DFT results

Crystal & Symmetry & Case & Method & Remark & Result & experiment \\
\hline
tetragonal ZrHfBa2O6 & #123 & +4.5% uniaxial strain along [100] & HSE06@PBE & - & computed Eg^dir 4.927 eV & - \\
trigonal GaBP2 & #156 & +0.8% biaxial strain in the (0001) plane & PET-OMat-S (machine-learned potential) & without LO-TO splitting & maximum zone-center phonon frequency (no LO-TO splitting) 682 cm^-1 & - \\
famatinite Cu3SbS4 & I-42m & -1% biaxial strain in the (001) plane & r²SCAN & - & a 5.318 Å; length of lattice vector c 10.87 Å; calculated density 4.758 g/cm3; mean nearest-neighbor separation 2.302 Å; shortest S nearest-neighbour distance 2.282 Å; longest S bond length in the first coordination shell 2.433 Å & unstrained Cu3SbS4 (I-42m): a = 5.38 Å (298 K); unstrained Cu3SbS4 (famatinite, I-42m): density = 4.57 g/cm³ \\
tetragonal Ti3CaSr2O9 & #123 & at 4.5 GPa & AM05 & doubtful & harmonic mean of the directional hole effective masses 1.108 m0 & - \\
InSnTe2 & P4/mmm & +1% biaxial strain in the (001) plane & DFT-LDA & - & average volume per atom 29.6 A^3/atom & - \\
cubic TaCs2Cl6 & #225 & - & GGA-PBE & - & density of electronic states g(E) within roughly 0.2 eV on either side of the Fermi level 1.006 states/eV per atom; Voigt–Reuss–Hill shear modulus 4.56 GPa; Young's modulus (Voigt–Reuss–Hill average) 11.74 GPa; C11 13.95 GPa; C12 6.85 GPa; C44 5.38 GPa & - \\
Ti2CN & P4/mmm & - & SevenNet-0 (machine-learned potential) & - & compression modulus 266 GPa & - \\
PtCoAl2 & P4/mmm & - & SevenNet-0 (machine-learned potential) & without LO-TO splitting & maximum zone-center phonon frequency (no LO-TO splitting) 347 cm^-1 & - \\
cubic perovskite barium titanate & - & - & GGA-PBE & doubtful: it includes the strain energy of another functional's geometry & E_f -3.09 eV atom⁻¹ & BaTiO3 (P4mm): formation enthalpy = -1659.8 kJ/mol (298 K) \\
SnS & Pnma & +3% biaxial strain in the (100) plane, other dimensions held & GGA-PBEsol & - & mean nearest-neighbor separation 2.633 Å; shortest S nearest-neighbour distance 2.633 Å; longest S bond length in the first coordination shell 2.692 Å & - \\
monoclinic Zn2Mg5O7 & #12 & +4.5% uniaxial strain along [010] & GGA-PBEsol & without LO-TO splitting & maximum zone-center phonon frequency (no LO-TO splitting) 577 cm^-1 & - \\
CoFeB2 & Amm2 & - & SevenNet-l3i5 (machine-learned potential) & without LO-TO splitting & maximum zone-center phonon frequency (no LO-TO splitting) 647 cm^-1 & - \\
Heusler InCo2Fe & #225 & +3% biaxial strain in the (001) plane & PET-OMat-S (machine-learned potential) & - & strain energy Es 11.40 meV/atom; average in-plane stress (tensile positive) 4.735 GPa & - \\
hexagonal K3Cl2I & #187 & at 4 GPa & DFT-LDA & - & computed bandgap 3.21 eV & - \\
cubic PbTiBa2O6 & #225 & - & r²SCAN & - & electron effective mass 0.37 m0 & - \\
orthorhombic Co5IrTi2 & #38 & - & DFT-LDA & - & density of electronic states g(E) within roughly 0.2 eV on either side of the Fermi level 1.306 states/eV per atom & - \\
rhombohedral TaLi2PO6 & #146 & - & MACE-MPA-0 (machine-learned potential) & - & C44 135.5 GPa; Poisson's ratio (Voigt–Reuss–Hill average) 0.194; vL (polycrystal) 7.399 km/s; polycrystalline transverse sound velocity 4.557 km/s; Debye characteristic temperature from elastic data 714.5 K & - \\
cubic MgAg2Sc & #225 & -3.6% biaxial strain in the (110) plane & LAK & - & density of electronic states g(E) within roughly 0.2 eV on either side of the Fermi level 0.581 states/eV per atom; ⟨vF⟩ 5.503 10⁵ m/s & - \\
monoclinic Ni3Pt4Fe7 & #6 & - & GGA-PBE & doubtful: it includes the strain energy of another functional's geometry & E_f -0.17 eV atom⁻¹ & - \\
α-SnCN2H5I3 & #38 & -1.5% uniaxial strain along [010] & mBJ & - & computed Eg^dir 1.149 eV & - \\
tetragonal perovskite strontium hafnate & - & - & SevenNet-l3i5+D3(BJ) (machine-learned potential) & - & E_f -3.49 eV atom⁻¹ & SrHfO3 (Pnma): formation enthalpy = -426.26 kcal/mol (298 K) \\
tetragonal Mn4SeTe3 & #99 & on the lattice of Fe4SeTe3 & PBE+D3(BJ) & - & mean nearest-neighbor separation 2.480 Å; average nearest-neighbor distance at the 8-coordinate Mn site 2.519 Å & - \\
trigonal CaGeMoO6 & #149 & - & rVV10 & - & E_f -2.30 eV atom⁻¹ & - \\
tetragonal Tl2MnBa2O6 & #139 & - & PBE+U & - & E_f -1.99 eV atom⁻¹ & - \\
ThCr2Si2-type ScCo2Si2 & - & - & GGA-PBEsol & - & density of electronic states g(E) within roughly 0.2 eV on either side of the Fermi level 0.489 states/eV per atom & - \\
trigonal NaK3Se2O8 & - & +3% uniaxial strain along [1-100] & GGA-PBEsol & - & computed Eg^dir 3.788 eV & - \\
L12 Ni3Pt & - & at 4 GPa & TPSS & - & computed bandgap 0.00 eV & - \\
BaMoP2O8 & C2/m & +2% biaxial strain in the (001) plane & GGA-PBEsol & - & average volume per atom 14.6 A^3/atom & unstrained BaMoP2O8 (C2/m): volume = 14.06 Å³/atom (diffraction) \\
NbInS2 & P-6m2 & - & GGA-PBE & - & average volume per atom 21.4 A^3/atom & - \\
normal spinel zinc orthostannate & - & - & r²SCAN & - & Voigt–Reuss–Hill shear modulus 53.72 GPa; Young's modulus (Voigt–Reuss–Hill average) 146.1 GPa; C11 211.9 GPa; C12 155.4 GPa; C44 82.51 GPa & - \\
ScB2AlN4 & P-42m & - & SevenNet-l3i5+D3(BJ) (machine-learned potential) & - & E_f -0.93 eV atom⁻¹ & - \\
orthorhombic GeSiO4 & #65 & +1.5% uniaxial strain along [100] & GGA-PBE & - & static relative permittivity 14.1 & - \\